{"formula": "B2NP", "sg": "P-4m2", "xc": "optB88-vdW", "elastic modulus C13 [GPa]": 103.2, "elastic modulus C33 [GPa]": 478.8, "elastic modulus C44 [GPa]": 236.7, "ν (Hill average)": 0.134, "hardness (Vickers, empirical estimate) [GPa]": 31.41, "polycrystalline longitudinal elastic wave velocity vl [km s⁻¹]": 12.62}
{"formula": "trigonal GaN2Sc", "sg": "No. 156", "xc": "PBEsol", "elastic modulus C13 [GPa]": 119.2, "elastic modulus C33 [GPa]": 193.0, "elastic modulus C44 [GPa]": 54.44, "ν (Hill average)": 0.335, "polycrystalline longitudinal elastic wave velocity vl [km s⁻¹]": 7.110, "transverse sound velocity vt of the polycrystalline aggregate [km s⁻¹]": 3.541}
{"formula": "tetragonal NbW3", "sg": "No. 123", "xc": "r2SCAN", "elastic modulus C13 [GPa]": 177.9, "elastic modulus C33 [GPa]": 489.0, "elastic modulus C44 [GPa]": 109.9, "Drude plasma energy ħω_p averaged over directions [eV]": 7.000, "in-plane Drude plasma frequency [eV]": 6.951, "c-axis unscreened plasma energy [eV]": 7.098}
{"formula": "TaNbC2", "sg": "P-3m1", "xc": "PBEsol", "elastic modulus C13 [GPa]": 192.8, "elastic modulus C33 [GPa]": 654.4, "elastic modulus C44 [GPa]": 140.2, "Drude plasma energy ħω_p averaged over directions [eV]": 4.731, "in-plane Drude plasma frequency [eV]": 4.348, "c-axis unscreened plasma energy [eV]": 5.414}
{"formula": "wurtzite ZnO", "sg": "P63mc", "case": "+2.4% biaxial strain in the (0001) plane", "xc": "PBEsol", "elastic modulus C13 [GPa]": 99.60, "elastic modulus C33 [GPa]": 170.0, "elastic modulus C44 [GPa]": 39.76, "total energy per atom referenced to zero strain [meV atom⁻¹]": 7.795, "average in-plane stress (σxx + σyy)/2 (tensile > 0) [GPa]": 4.893, "ν (Hill average)": 0.359, "measured": "ZnO (P63mc): C44 = 42.5 GPa (at room temperature, on a single crystal); unstrained ZnO (hexagonal, P63mc): C13 = 106.1 GPa; unstrained ZnO (wurtzite, P63mc): Poisson's ratio = 0.357 (single crystal, 293 K, Hill average from single-crystal constants, ultrasonic pulse); unstrained ZnO (zincite, P63mc): C33 = 210.9 GPa (single crystal, 298 K)"}
{"formula": "Ti2CuAl", "sg": "P4/mmm", "xc": "PBEsol", "elastic modulus C13 [GPa]": 111.6, "elastic modulus C33 [GPa]": 182.4, "elastic modulus C44 [GPa]": 107.5, "Drude plasma energy ħω_p averaged over directions [eV]": 3.795, "in-plane Drude plasma frequency [eV]": 4.099, "c-axis unscreened plasma energy [eV]": 3.099}
{"formula": "rhombohedral C2SiTi", "sg": "No. 160", "xc": "PBEsol", "elastic modulus C13 [GPa]": 101.9, "elastic modulus C33 [GPa]": 372.4, "elastic modulus C44 [GPa]": 23.56, "ν (Hill average)": 0.348}
{"formula": "rhombohedral LaAlO3", "sg": "R-3c", "case": "at 9 GPa", "xc": "PBEsol", "elastic modulus C13 [GPa]": 127.7, "elastic modulus C33 [GPa]": 471.2, "measured": "LaAlO3 (R-3c) at ambient pressure: C13 = 93 GPa (Brillouin scattering and ultrasound), C33 = 411 GPa (Brillouin scattering and ultrasound)"}
{"formula": "trigonal Ga2InP3", "sg": "No. 156", "xc": "PBEsol", "elastic modulus C13 [GPa]": 39.86, "elastic modulus C33 [GPa]": 158.4, "elastic modulus C44 [GPa]": 38.38, "ν (Hill average)": 0.261, "hardness (Vickers, empirical estimate) [GPa]": 6.586, "polycrystalline longitudinal elastic wave velocity vl [km s⁻¹]": 5.535}
{"formula": "tetragonal AgCu2Ti", "sg": "No. 119", "xc": "PBEsol", "elastic modulus C13 [GPa]": 136.8, "elastic modulus C33 [GPa]": 173.3, "elastic modulus C44 [GPa]": 83.87, "Drude plasma energy ħω_p averaged over directions [eV]": 3.888, "in-plane Drude plasma frequency [eV]": 4.319, "c-axis unscreened plasma energy [eV]": 2.836}
{"formula": "Ti2RuMo", "sg": "P4/mmm", "xc": "r2SCAN", "elastic modulus C13 [GPa]": 129.4, "elastic modulus C33 [GPa]": 334.5, "elastic modulus C44 [GPa]": 72.06, "ν (Hill average)": 0.327, "polycrystalline longitudinal elastic wave velocity vl [km s⁻¹]": 6.188, "transverse sound velocity vt of the polycrystalline aggregate [km s⁻¹]": 3.135}
{"formula": "hexagonal Hg2La", "sg": "No. 191", "xc": "PBEsol", "elastic modulus C13 [GPa]": 44.04, "elastic modulus C33 [GPa]": 60.51, "elastic modulus C44 [GPa]": 24.96, "ν (Hill average)": 0.297, "polycrystalline longitudinal elastic wave velocity vl [km s⁻¹]": 2.935, "transverse sound velocity vt of the polycrystalline aggregate [km s⁻¹]": 1.577}